Computed values

Crystal  Space group  Theory  Result  expt.
BaMg(OH)4  P4/nmm  hybrid DFT (HSE06)  calculated least direct gap 4.27 eV  -
L12 ScIr3  -  DFT (PBE)  density 16.85 g/cm³; energy above competing phases -41 meV/atom; cohesive energy 7.13 eV/atom; states at Fermi level 1.17 per eV per atom  -
cubic double perovskite Ba2YRuO6  -  DFT (r2SCAN)  magnetisation 0.00 T; lead of parallel spins over the best other order -48.1 meV per magnetic atom  -
U5AlC3  R-3m  DFT (r2SCAN)  density 15.24 g/cm³; energy above competing phases 43 meV/atom; cohesive energy 6.20 eV/atom; states at Fermi level 1.50 per eV per atom  -
KAg2P3  C2/c  r2SCAN+rVV10  bulk modulus 57 GPa  -
LiTiPtGa  F-43m  DFT (r2SCAN)  volume 14 Å³ per atom  -
PbLa2Se4  I-42d  HSE06+D3  volume 26 Å³ per atom  -
Cs2KAuF6  P4/m  DFT (r2SCAN)  volume 20 Å³ per atom  -
LiCa2Tl  Fm-3m  DFT (r2SCAN)  energy of formation -0.4 eV per atom  -
Na3MnO4  Pmn21  DFT (PBE)  net moment 0.0 μB per atom  -
NiBi2  C2/m  DFT (PBEsol)  calculated band gap 0.0 eV  -
CaBe2Sb2  P-3m1  hybrid DFT (HSE06)  net moment 0.0 μB per atom  -
Mn3Cu3GeAs2  Pmmn  DFT (r2SCAN)  largest atomic moment 3.92 μB; magnetisation 0.00 T; size of the spin polarisation at Fermi level 0.0 %; lead of parallel spins over the best other order -141 meV per magnetic atom  -
RbTl3Te4  C2/m  DFT (PBEsol)  energy of formation -0.3 eV per atom  -
CePd6Bi  P4/mmm  DFT (r2SCAN)  net moment 0.0 μB per atom  -
LuVO3  Pnma  r2SCAN+U  net moment 0.4 μB per atom  -
CsCeS2  R-3m  DFT (r2SCAN)  shear modulus 22 GPa; Young's modulus 56 GPa  -
CsZnBS3  Ama2  hybrid DFT (HSE06)  calculated least direct gap 3.74 eV  -
EuOCl  P4/nmm  DFT (PBEsol)  PBEsol gap of the bands other than f, at the valence in the Hubbard-I limit 2.7 eV  -
MgAl2S4  I-4  evGW0  calculated band gap 5.4 eV  MgAl2S4 (Pnma): band gap = 4.33 eV (single crystal, 13 K, optical absorption)
BaSrSF2  P3m1  hybrid DFT (HSE06)  calculated band gap 4.6 eV  -
ZnTh2TiP2N8  C2  DD-r2SCANH with spin-orbit coupling  calculated band gap 2.8 eV  -
CoSnO3  R3c  DFT (r2SCAN)  largest atomic moment 2.50 μB; magnetisation 0.00 T; lead of parallel spins over the best other order -30 meV per magnetic atom  -
TbMg9  R-3m  DFT (PBE)  energy of formation 0.0 eV per atom  -
GdBiSe3  R3c  r2SCAN+rVV10  largest atomic moment 6.98 μB; magnetisation 0.00 T; lead of parallel spins over the best other order -1 meV per magnetic atom  -
Hg3CdSb4  Pc  DFT (r2SCAN)  density 8.36 g/cm³; energy above competing phases 25 meV/atom; cohesive energy 1.58 eV/atom; states at Fermi level 0.025 per eV per atom  -
LiCoVF7  P-1  r2SCAN+U  net moment 0.0 μB per atom  -
NaMn2Si2  I4/mmm  DFT (r2SCAN)  volume 17 Å³ per atom  -
Rb4Fe10O17  R3  DFT (r2SCAN)  volume 12 Å³ per atom  -
TbB2C  Pbam  DFT (PBE)  energy of formation -0.5 eV per atom  -
RbThSbSe  R3m  r2SCAN+rVV10  energy of formation -1.3 eV per atom  -
SrHgSiS4  Ama2  DFT (PBE)  volume 25 Å³ per atom  -